DFT results

Crystal & Symmetry & System & Method & Remark & Result & experiment \\
\hline
hexagonal Ni2In & P6_3/mmc, no. 194 & at 6 gigapascals & revTPSS & doubtful & density of states within about 0.2 eV of the Fermi energy 0.597 states/eV per atom & - \\
As2Te3 & - & sheet, +0.75% uniaxial strain along a shortest lattice vector & PBEsol+D3(BJ) & - & conduction band minimum below the vacuum level 4.2 eV & - \\
ZrRuN2 & P4/mmm, no. 123 & - & PBEsol & - & isotropic aggregate VP 6.880 km s⁻¹; polycrystalline shear wave velocity 3.143 km s⁻¹; Debye characteristic temperature from elastic data 477.8 K & - \\
Ge3SSe5 & - & two-dimensional crystal & LDA & - & density of states within about 0.2 eV of the Fermi energy 0.287 states/eV per atom & - \\
TiTaSi4 & P2_1/m, no. 11 & (001) biaxial strain, ε = +1% & LAK & - & calculated Eg 0.0 eV & - \\
WGeSi & I4mm & +1.5% biaxial strain in the (001) plane & SCAN & - & density of states within about 0.2 eV of the Fermi energy 0.094 states/eV per atom & - \\
Ta2WMoS8 & Cm & +2.4% biaxial strain in the (001) plane & PBE+D3(BJ) & - & atomic volume 19 A^3/atom & - \\
PtTe2 & - & two-dimensional crystal & PBEsol & - & average in-plane Young's modulus of the sheet 62.89 N/m & - \\
Zr2SSeTe2 & P3m1, no. 156 & with the lattice vectors of Mo2SSeTe2 & PBE+D3(BJ) & - & mean nearest-neighbour distance 2.666 Å; mean distance between the zirconium site and the 6 closest atoms 2.728 Å & - \\
Mg5Cd3S8 & P-4, no. 81 & +1% [100] uniaxial strain & HSE06@PBE & - & calculated Eg 3.5 eV & - \\
GaAl2PAs2 & I-4m2, no. 119 & - & GFN1-xTB (tight binding) & - & C44 41.37 GPa; Poisson's ratio (Voigt–Reuss–Hill average) 0.288; HV (empirical estimate) 4.837 GPa; isotropic aggregate VP 5.324 km s⁻¹; polycrystalline shear wave velocity 2.903 km s⁻¹; Debye characteristic temperature from elastic data 343.2 K & - \\
cubic diamond (C) & - & (001) biaxial strain, ε = -0.5% & Tersoff (force field) & - & atomic volume 6 A^3/atom & unstrained C (Fd-3m): volume 5.67 Å³/atom (293 K, diffraction) \\
HfTiC & R3m, no. 160 & - & PBE & - & atomic volume 15 A^3/atom & - \\
Mg4CdZnAs4 & Pm & -1.5% biaxial strain in the (100) plane, other dimensions held & PBE & - & hole effective mass (harmonic mean over directions) 0.239 m₀ & - \\
NbCo2 & P63/mmc & - & PBE & - & density of states within about 0.4 eV of the Fermi energy 1.526 states/eV per atom; degree of spin polarisation around EF -9.26 %; maximum local spin moment 0.960 μB & - \\
In6TeS2Se3 & - & two-dimensional crystal, in-plane strain: +2.4%, biaxial & PBE & - & mean nearest-neighbour distance 2.672 Å; distance between the outermost atomic planes 5.528 Å; min. S–1NN distance 2.590 Å; longest S bond length in the first coordination shell 2.590 Å & - \\
MnHgSe2 & R3m & - & PBE & not the ground state; doubtful & density of states within about 0.2 eV of the Fermi energy 0.036 states/eV per atom; degree of spin polarisation around EF 45.14 % & - \\
ScInN2 & R-3m & +3.6% biaxial strain in the (0001) plane & PBEsol & - & strain along the (0001) plane normal -2.027 % & - \\
Ru4GeSi3 & R3 & - & mBJ & - & calculated Eg 0.2 eV & - \\
AuAlH4 & Cmmm, no. 65 & - & MS2 & - & calculated Eg 0.0 eV & - \\
In2PBr & - & two-dimensional crystal, in-plane strain: -1.2%, biaxial & PET-MAD-S 1.6+D3(BJ) (machine-learned potential) & - & E(ε) − E(0) 2.500 meV/atom; average in-plane stress σ2D (+ tensile, − compressive) -1.276 N/m & - \\
alpha-Zn3P2 & P42/nmc & - & PBEsol & doubtful: the gap is so narrow that the bands may be inverted & CBM effective mass 0.15 m₀ & - \\
Al7As6Sb & I-4m2, no. 119 & - & PET-OMAD-S (machine-learned potential) & without LO-TO splitting & highest phonon wavenumber at q = 0 (without LO–TO splitting) 379 1/cm & - \\
LiCaCu4 & Cmmm, no. 65 & (100) biaxial strain, ε = +0.5% & PBEsol & - & density of states within about 0.2 eV of the Fermi energy 0.397 states/eV per atom & - \\
BaAg2GeS4 & I-42m, no. 121 & (001) biaxial strain, ε = +2% & PET-OMat-S+D3(BJ) (machine-learned potential) & - & atomic volume 23 A^3/atom & unstrained BaAg2GeS4 (I-42m): volume 23.36 Å³/atom (diffraction) \\
ferroelectric LiNbO3 & R3c & +0.8% uniaxial strain along [11-20] & SevenNet-0 (machine-learned potential) & - & frequency of the lowest Γ-point optical mode (negative values denote imaginary frequencies) 132.7 1/cm & - \\
Ge2BiSbTe5 & P1, no. 1 & P1-type order, 33% pairs of dissimilar atoms & LDA & doubtful: it includes the strain energy of another functional's geometry & formation energy per atom -0.1 eV atom⁻¹ & - \\
La2O3 & P-3m1 & - & GW (G0W0@PBE) & - & calculated smallest direct gap 5.470 eV & La2O3 (C-form, Ia-3): optical gap 5.6 eV (film, onset of strong absorption, UV absorption edge) \\
MgZnSeTe & R3m & - & LDA & - & calculated Eg 1.4 eV & - \\
FeSn2 & Fmmm & -1% uniaxial strain along [001] & PBE & - & cell parameter a 5.277 Å; unit cell dimension b 9.289 Å; lattice constant c 9.309 Å; density ρ 8.538 g/cm^3; mean nearest-neighbour distance 2.743 Å; min. Sn–1NN distance 2.794 Å & - \\
Co2PtNiSi4 & Pm & +4.5% shear strain between [100] and [010] & GFN1-xTB (tight binding) & doubtful: it relaxed to a cell whose proportions differ from the given one's by over 8% & E(ε) − E(0) 4.480 meV/atom; shear stress 2.331 GPa & - \\
sillimanite (Al2SiO5) & - & -1% [001] uniaxial strain & PET-MAD-S 1.6 (machine-learned potential) & - & atomic volume 10 A^3/atom & unstrained Al2SiO5 (Pnma): volume 10.37 Å³/atom (diffraction) \\